At the HSE06+D3 level, γ-GaSe in R3m, rhombohedral (+1.5% [112̄0] uniaxial strain) shows a V/N of 25.2 A^3/atom. Measurements on unstrained GaSe (P63/mmc) find a volume of 24.13 Å³/atom (diffraction).